First-principles data

Crystal; Space group; Functional; Remark; Highest optical phonon frequency at Γ [cm⁻¹]; lab value
Ba2CuWO6; I4/mmm; DFT-r2SCAN; without LO-TO splitting; 820; Ba2CuWO6 (I4/m): highest zone-centre phonon 836.5 cm⁻¹ (polycrystal, 295 K, Raman)
Cr2Te4O11; P2_1/c; r2SCAN+U; "has imaginary modes; without LO-TO splitting"; 820; -
CaZnOS; Cmc21; DFT-r2SCAN; without LO-TO splitting; 558; -
La3Al2RhO9; P-3m1; DFT-r2SCAN; "has imaginary modes; without LO-TO splitting"; 809; -
IrAsTe; P2_13; DFT-r2SCAN; without LO-TO splitting; 250; -
Ti3VO8; C222; r2SCAN+U; "has imaginary modes; without LO-TO splitting"; 789; -
TiRuIrGa; F-43m; DFT-r2SCAN; without LO-TO splitting; 254; -
Rb2WSe4; Pnma; r2SCAN+rVV10; without LO-TO splitting; 330; -
Y9In3N2; P-3m1; DFT-r2SCAN; without LO-TO splitting; 384; -
BiInSeS2; P2_1/m; r2SCAN+rVV10; without LO-TO splitting; 296; -
Ba5Al3F19; I4/m; DFT-r2SCAN; "has imaginary modes; without LO-TO splitting"; 675; -
Sr2SnSe3; Immm; r2SCAN+rVV10; "has imaginary modes; without LO-TO splitting"; 164; -
ZnCr2F12; P-1; r2SCAN+U+rVV10; without LO-TO splitting; 774; -
Zn2GeSiP4; I-4; DFT-r2SCAN; without LO-TO splitting; 472; -
orthorhombic ZnSnN2; Pna2_1; DFT-r2SCAN; without LO-TO splitting; 667; -
monoclinic Pb3(PO4)2; C2/c; r2SCAN+rVV10; without LO-TO splitting; 1058; -